{"compound": "Zr3GeO8", "space_group": "I-42m", "method": "DD-PBE0", "calculated largest spacing between adjacent energy levels near the Fermi level [eV]": 6.129, "calculated gap between the highest occupied and lowest unoccupied levels [eV]": 6.129}
{"compound": "Bi1 Ir1 Te1", "space_group": "P2_13, #198", "system": "(001) surface, 13.0 Å film", "method": "DFT (PBEsol)", "electron affinity (EA) [eV]": 4.45}
{"compound": "ordered HfS0.5Se1.5", "space_group": "P2/m, #10", "system": "freestanding sheet, 2 layers", "method": "HSE06+D3", "calculated E_g [eV]": 1.27, "experimental value": "bulk HfS0.5Se1.5 (alloy, P-3m1): band gap = 1.35 eV (300 K, optical absorption edge)"}
{"compound": "Ni2 S4 Sn1", "space_group": "Fd-3m, #227", "method": "hybrid DFT (HSE06)", "average volume per atom [Å³ per atom]": 18.0}
{"compound": "Ga2Al2AsSb3", "space_group": "Pm", "system": "neutral Ga vacancy (site 2 of 4), 32-atom cell, from the pure elements", "method": "DFT-LDA", "remark": "doubtful: it includes the strain energy of another functional's geometry", "formation energy E_f [eV]": 2.29}
{"compound": "Ga1 Pt1 Rh6", "space_group": "C2/m, #12", "system": "neutral platinum antisite on the gallium site, 32-atom cell", "method": "DFT (PBEsol)", "D(E) averaged from about 0.4 eV below to about 0.4 eV above E_F [states/eV per atom]": 1.260}
{"compound": "As1 P5", "system": "freestanding sheet", "method": "DFT-LDA", "calculated largest spacing between adjacent energy levels near the Fermi level [eV]": 0.809, "calculated gap between the highest occupied and lowest unoccupied levels [eV]": 0.809}
{"compound": "Co2 Cu2 In3 Sb3", "space_group": "P3m1, #156", "system": "ruthenium atom occupying a cobalt lattice site (next to 1 Cu, 1 In and 6 Sb), 1 in 6", "method": "DFT (PBEsol)", "D(E) averaged from about 0.4 eV below to about 0.4 eV above E_F [states/eV per atom]": 0.469}
{"compound": "RhCoPt2", "space_group": "R-3m", "method": "PET-OMat-S (machine-learned potential)", "remark": "without LO-TO splitting", "highest phonon wavenumber at q = 0 (without LO–TO splitting) [1/cm]": 246}
{"compound": "Ti2GeN", "space_group": "R-3m", "method": "r2SCAN+SOC", "formation energy from the elements [eV per atom]": -1.22}
{"compound": "Ba1 Bi1 Cu1 Te3", "space_group": "P-1, #2", "system": "neutral bismuth vacancy defect, 36-atom cell", "method": "DSH", "remark": "doubtful", "total spin moment m_s of the cell [μ_B]": 0.000, "highest spin moment of any atom [μ_B]": 0.116}
{"compound": "Al5 Ga1 N6", "space_group": "P3m1, #156", "system": "neutral nitrogen vacancy defect (site 6 of 6), 48-atom cell", "method": "hybrid DFT (HSE06)", "remark": "doubtful", "calculated largest spacing between adjacent energy levels near the Fermi level [eV]": 2.886, "total spin moment m_s of the cell [μ_B]": 0.500, "highest spin moment of any atom [μ_B]": 0.039}
{"compound": "Ag2 La2 O5", "space_group": "C2/m, #12", "method": "BEEF-vdW", "D(E) averaged from about 0.4 eV below to about 0.4 eV above E_F [states/eV per atom]": 0.225}
{"compound": "Mg3S2Se", "space_group": "Cc", "system": "neutral Se-on-Mg antisite (site 1 of 3), 48-atom cell", "method": "hybrid DFT (HSE06)", "average outward breathing displacement of the defect's nearest neighbours [Å]": 0.120, "maximum host-atom displacement Δr_max [Å]": 0.165}
{"compound": "Co1 Fe4 Ni3", "space_group": "I4/mmm, #139", "system": "platinum atom occupying a nickel lattice site (next to 2 Co, 8 Fe and 2 Ni), 1 in 12", "method": "DFT (r2SCAN)", "substitution energy E_sub [eV]": -0.41}
{"compound": "Al1 O6 Sb2 Sc1", "space_group": "R3m, #160", "method": "hybrid DFT (HSE06)", "modulus of rigidity (Hill average) [GPa]": 42.72, "Young's modulus (Voigt–Reuss–Hill average) [GPa]": 111.9, "C11 [GPa]": 214.3, "C12 [GPa]": 100.5, "C13 [GPa]": 34.08, "C33 [GPa]": 150.8}
{"compound": "Sr2Pd2Al", "space_group": "Fdd2", "system": "(100) surface, 10.2 Å film", "method": "DFT (PBEsol)", "D(E) averaged from about 0.2 eV below to about 0.2 eV above E_F [states/eV per atom]": 0.700}
{"compound": "SrMg6Ge2", "space_group": "P4/mmm", "system": "Zn substituting for Ge, 1 in 8", "method": "r2SCAN+SOC", "D(E) averaged from about 0.4 eV below to about 0.4 eV above E_F [states/eV per atom]": 0.302}
{"compound": "Cl1 F7 Ge2 Sn1", "space_group": "Cm, #8", "method": "hybrid DFT (HSE06)", "remark": "doubtful: it includes the strain energy of another functional's geometry", "mixing energy relative to Ge2SnF8 and Ge2SnCl8 in the C2/m structure [meV atom⁻¹]": 11.27}
{"compound": "Br1 Sb1 Te1", "space_group": "P3m1, #156", "system": "freestanding sheet, 5 layers", "method": "LAK", "remark": "doubtful", "workfunction [eV]": 6.46}
{"compound": "Pt8 Ti1", "space_group": "I4/mmm, #139", "system": "germanium atom occupying a platinum lattice site (next to 11 Pt and 1 Ti), 4.17% Ge", "method": "rev-vdW-DF2", "D(E) averaged from about 0.4 eV below to about 0.4 eV above E_F [states/eV per atom]": 0.731}
{"compound": "Hg1 Li1 Te2 Tl1", "space_group": "C2/m, #12", "method": "N12", "remark": "doubtful: it includes the strain energy of another functional's geometry", "formation energy from the elements [eV per atom]": -0.36}
{"compound": "In1 Nb3", "space_group": "P4/mmm, #123", "system": "(110) surface, 4.8 Å film", "method": "r2SCAN+SOC", "workfunction [eV]": 4.58}
{"compound": "AuCuSeS3", "space_group": "P21/m", "method": "PET-MAD-S 1.6 (machine-learned potential)", "frequency of the lowest Γ-point optical mode (negative values denote imaginary frequencies) [1/cm]": 66.17}
{"compound": "Au1 I4 Na1 O12", "space_group": "P1, #1", "system": "germanium atom occupying an iodine lattice site (site 2 of 4), 1 in 8", "method": "hybrid DFT (HSE06)", "calculated largest spacing between adjacent energy levels near the Fermi level [eV]": 1.725, "calculated gap between the highest occupied and lowest unoccupied levels [eV]": 1.725, "total spin moment m_s of the cell [μ_B]": 1, "highest spin moment of any atom [μ_B]": 0.293, "experimental value": "undoped Au1 I4 Na1 O12 (P1): band gap = 2.6 eV"}
{"compound": "NiCuAl", "space_group": "I4mm", "method": "MACE-MPA-0 (machine-learned potential)", "C44 [GPa]": 101.8, "ν (Hill average)": 0.381}
{"compound": "Pb4 Se2 Sn1 Te3", "space_group": "I4mm, #107", "method": "hybrid DFT (HSE06)", "calculated E_g [eV]": 0.46}
{"compound": "Cu5 Sb1", "space_group": "C2/m, #12", "method": "DFT (r2SCAN)", "cell parameter a [Å]": 8.169, "lattice constant b [Å]": 3.770, "unit-cell parameter c [Å]": 5.457}
{"compound": "tetragonal double perovskite barium yttrium tantalate", "system": "calcium atom occupying an yttrium lattice site, 1 in 4", "method": "DFT (PBEsol)", "remark": "doubtful: the moment doesn't fit the electron count, so bands are partly filled on this k-mesh", "total spin moment m_s of the cell [μ_B]": 0.800, "highest spin moment of any atom [μ_B]": 0.044}
{"compound": "Co1 O4 V1", "space_group": "C2/m, #12", "system": "(100) surface, 11.0 Å film", "method": "DFT-LDA", "remark": "doubtful: the gap is so narrow that the bands may be crossed or inverted", "calculated E_g [eV]": 0.06}
{"compound": "Hf1 S4 Sr2", "space_group": "Pbam, #55", "system": "(100) surface, 14.6 Å film", "method": "HSE12s+SOC", "calculated E_g [eV]": 2.50}
{"compound": "orthorhombic calcium titanium oxide", "space_group": "Pnma, #62", "system": "yttrium atom occupying a calcium lattice site, 1 in 8", "method": "r2SCAN+D3(BJ)-ATM", "substitution energy E_sub [eV]": -1.00}